Computed values

PBE+U predicts that LiMn5O8 (No. 160) has a formation enthalpy of -2.02 eV atom⁻¹.
LDA gives Cu4ScY3 (No. 229) (-1.5% biaxial strain in the (001) plane) a density of electronic states g(E) within roughly 0.2 eV on either side of the Fermi level of 0.617 states/eV per atom, an elastic strain energy of 3.300 meV/atom and a mean biaxial stress (tension positive) of -1.988 GPa.
GGA-PBEsol gives In3Ge (Fm-3m) a ⟨vF⟩ of 12.07 10⁵ m/s.
LDA gives Cs3IBr2 (P-6m2) (remark: without LO-TO splitting) a highest Γ-point phonon frequency of 108 cm⁻¹.
GGA-PBE gives Ag5LiF6 (P-3m1) (-1% biaxial strain in the (0001) plane) a lattice strain perpendicular to the (0001) planes of 0.865 %.
MACE-MPA-0 (machine-learned potential) predicts that HfO8Zr3 (No. 47) has a cell volume per atom of 11.3 Å³/atom.
CHGNet 0.3.0 (machine-learned potential) predicts that hexagonal FeGe (P6/mmm) (+1.2% shear strain between [0001] and [1-100]) has an elastic strain energy of 0.033 meV/atom and a shearing stress (τ) of 0.022 GPa.
r²SCAN predicts that bct Si (I4/mmm) has a cell volume per atom of 21.3 Å³/atom. As measured, Si (Fd-3m) has a volume of 20.02 Å³/atom (diffraction).
LDA gives SnPb7 (Pmm2) (at 2 GPa) a cell volume per atom of 34.9 Å³/atom.
rSCAN predicts that mercurous iodide (HgI) (No. 186) (remark: doubtful: it includes the strain energy of another functional's geometry) has an energy relative to the I4/mmm phase of 318.7 meV/atom.
PBE+D3(BJ) predicts that Ga2SeS (P-6m2) (remark: without LO-TO splitting) has a highest Γ-point phonon frequency of 350 cm⁻¹. When GaSe0.5S0.5 (alloy, layered hexagonal, P63/mmc) is measured, the highest zone-centre phonon is 340 cm⁻¹ (Raman spectroscopy).
GGA-PBEsol gives BaO18W6 (No. 183) (+1.5% biaxial strain in the (0001) plane) a lattice parameter along the a axis of 7.528 Å, a length of lattice vector c of 7.610 Å, a theoretical density of 6.796 g/cm3, a mean nearest-neighbour (NN) spacing of 1.952 Å, a shortest bond length from O to its first coordination sphere of 1.881 Å and a longest O bond length in the first coordination shell of 1.951 Å.